Computed values

At the GGA-PBE level, the (100) surface of SrAl4 [I4/mmm] (8.8 Å film) shows a DOS within ~0.2 eV of EF of 0.429 states/eV per atom.

According to SevenNet-0 (machine-learned potential), Na2Zn3Te4 [P-43m] has an E_form of -0.54 eV atom⁻¹.

According to DFT-LDA, a (010) slab of monoclinic Pt2GeSi [P2_1/m, no. 11] (7.4 Å thick film) has an electron work function of 5.00 eV.

According to GGA-PBE, aluminum on the manganese site (Al_Mn) in rhombohedral manganese selenide (MnSe) [R-3m, no. 166] (1 in every 14 substituted) has a net spin magnetisation per cell of 4 μ_B and a maximum site-projected spin moment of 4.157 μ_B.

At the DFT-LDA level, ThCo2As2 [P4/nmm] shows a DOS within ~0.2 eV of EF of 0.474 states/eV per atom, a spin polarisation in the vicinity of the Fermi level of -4.24 % and a maximum site-projected spin moment of 0.664 μ_B.

At the HSE06+D3(BJ) level, a neutral native scandium interstitial (Sc_i) in hexagonal ScAl2N3 [P6_3mc, no. 186] (supercell of 48 atoms) shows a calculated widest DOS gap near the Fermi level EF of 2.031 eV, a calculated gap between the highest occupied and lowest unoccupied levels of 0.886 eV, a net spin magnetisation per cell of 1 μ_B and a maximum site-projected spin moment of 0.366 μ_B.

According to MACE-MPA-0 (machine-learned potential), a 2D form of rhombohedral Bi2SSeTe [R3m, no. 160] (number of layers: 1) (remark: doubtful: it includes the strain energy of another functional's geometry) has an E_form of -0.35 eV atom⁻¹.

According to PET-OMat-S (machine-learned potential), a (001) slab of tetragonal TaNb2C3 [I4/mmm, no. 139] (20.2 Å thick film) has a surface formation energy of 1.22 J m⁻².

According to PET-OMat-S (machine-learned potential), a (010) slab of monoclinic Co3Al4 [Cm, no. 8] (6.8 Å thick film) has a surface formation energy of 2.02 J m⁻².

At the MACE-MPA-0 (machine-learned potential) level, NbVCO [R3m] (remark: doubtful: it relaxed to a cell whose proportions differ from the given one's by over 8%) shows a C11 of 234.4 GPa, a C12 of 94.66 GPa, a C13 of 25.12 GPa, a C33 of 116.4 GPa and a C44 of -41.19 GPa.

According to PBE+D3(BJ), Bi6Te5Se [P3m1] (remark: doubtful: the gap is so narrow that the bands may be crossed or inverted) has a calculated band gap Eg of 0.09 eV.

At the GGA-PBEsol level, a neutral gold monovacancy (V_Au) in tetragonal CuAuSn [I4/mmm, no. 139] (supercell of 30 atoms) shows an average displacement of first-nearest-neighbor atoms away from the defect site of -0.106 angstrom and a maximum atomic displacement in the host lattice of 0.258 angstrom.

At the MACE-MPA-0 (machine-learned potential) level, a neutral zirconium monovacancy (V_Zr) in tetragonal Zr2GeSiO8 [P-4m2, no. 115] (24-atom host supercell, chemical potentials taken from the elemental phases) shows a formation enthalpy of 16.60 eV.

According to r2SCAN+rVV10, a (11-20) slab of delafossite PtCoO2 (4.3 Å thick film) has an electron work function of 4.84 eV.

At the DFT-LDA level, arsenic on the sulfur site (As_S) (site 3 of 5) in trigonal Mo4S5Se3 [P3m1, no. 156] (doped with 5% arsenic) (remark: doubtful) shows a calculated widest DOS gap near the Fermi level EF of 0.373 eV.

According to PET-OMAD-S (machine-learned potential), a neutral Si vacancy in tetragonal WSi2 [I4/mmm] (27-atom cell, W-rich) has a formation enthalpy of 1.65 eV.

According to optB88-vdW, a (100) slab of tetragonal InAl2P3 [I-4m2, no. 119] (5.9 Å thick film) (remark: doubtful: it includes the strain energy of another functional's geometry) has a surface formation energy of 1.04 J m⁻².

At the GGA-PBEsol level, a neutral Ga vacancy in Sc2YGaN4 [Pmmm] (32-atom cell, from the pure elements) shows a formation enthalpy of 5.79 eV.

According to PBEsol+D3, a neutral interstitial lithium atom (Li_i) in trigonal Si2CGe [P3m1, no. 156] (32-atom host supercell, chemical potentials taken from the elemental phases) (remark: doubtful: it includes the strain energy of another functional's geometry) has a formation enthalpy of 0.55 eV.

At the GGA-PBEsol level, a (110) slab of cubic VNiSi [F-43m, no. 216] (7.7 Å thick film) shows a valence band maximum below the vacuum level of 4.90 eV.

According to vdW-DF-C09, NiAs-type PtSb (remark: doubtful: it includes the strain energy of another functional's geometry) has an E_form of -0.25 eV atom⁻¹. Experiment gives it a formation enthalpy of -105 kJ/mol (298.15 K, direct synthesis calorimetry).

According to GGA-PBE, SiGe3 [P-4m2] has a calculated band gap Eg of 0.17 eV.

At the GGA-PBE level, a (101) slab of tetragonal AuTl2 [I4/mcm, no. 140] (6.8 Å thick film) shows a surface formation energy of 0.28 J m⁻².

At the GGA-PBE level, a (010) slab of orthorhombic Fe3Co [Cmmm, no. 65] (8.1 Å thick film) shows a DOS within ~0.2 eV of EF of 0.882 states/eV per atom, a spin polarisation in the vicinity of the Fermi level of -49.01 % and a maximum site-projected spin moment of 2.755 μ_B.

At the GGA-PBEsol level, orthorhombic RuIrCu6Al8 [Cmmm, no. 65] shows a DOS within ~0.4 eV of EF of 0.296 states/eV per atom.

According to r2SCAN meta-GGA, rhombohedral MgZn4Te5 [R3m, no. 160] has an a-axis lattice constant of 4.365 angstrom, a unit cell dimension c of 53.74 angstrom, a density ρ of 5.190 g cm⁻³, a mean distance to the closest neighbouring atom of 2.659 angstrom and a minimum nearest-neighbour distance of 2.645 angstrom.

According to DFT-LDA, a (100) slab of monoclinic CuAl6 [C2/m, no. 12] (16.8 Å thick film) (remark: doubtful: it includes the strain energy of another functional's geometry) has a surface formation energy of 1.10 J m⁻².

According to SevenNet-0 (machine-learned potential), trigonal Au2CuSn3 [P-3m1, no. 164] has a C44 of 16.37 GPa and a Poisson's ratio νH in the Hill approximation of 0.422.

At the r2SCAN meta-GGA level, a neutral selenium-on-germanium antisite defect (Se_Ge) in a sheet of GeSb2Se4 (supercell of 28 atoms) shows a calculated widest DOS gap near the Fermi level EF of 0.236 eV and a calculated gap between the highest occupied and lowest unoccupied levels of 0.236 eV.

At the r2SCAN+rVV10 level, a (100) slab of rutile vanadium dioxide [P4_2/mnm, no. 136] (4.5 Å thick film) (remark: doubtful: it includes the strain energy of another functional's geometry) shows a surface formation energy of 1.12 J m⁻².

According to GGA-PBEsol, Li2Ga2AlGe [P1] has a DOS within ~0.4 eV of EF of 0.260 states/eV per atom.

At the r2SCAN+rVV10 level, a sheet of MoSn2S6 [C2/m] (1 layer) (remark: doubtful: the cells may differ in a second way, such as a distortion that only some of them made, so their differences needn't come from the stated change) shows an electron work function of 6.15 eV.